Calculated properties

Formula & Symmetry & Case & Method & Cell volume per atom [Å^3/atom] & measured \\
\hline
cubic Ni3In & Pm-3m, No. 221 & - & GGA-PBEsol & 12 & - \\
rhombohedral AcGaF6 & R-3m, No. 166 & at a pressure of 4 GPa & PET-MAD-S 1.6+D3(BJ) (machine-learned potential) & 12 & - \\
rhombohedral BaPdCuSi & R3m, No. 160 & - & vdW-DF & 24 & - \\
rhombohedral Au5Sn & R32, No. 155 & - & HSE & 18 & volume 17.88 Å³/atom (diffraction) \\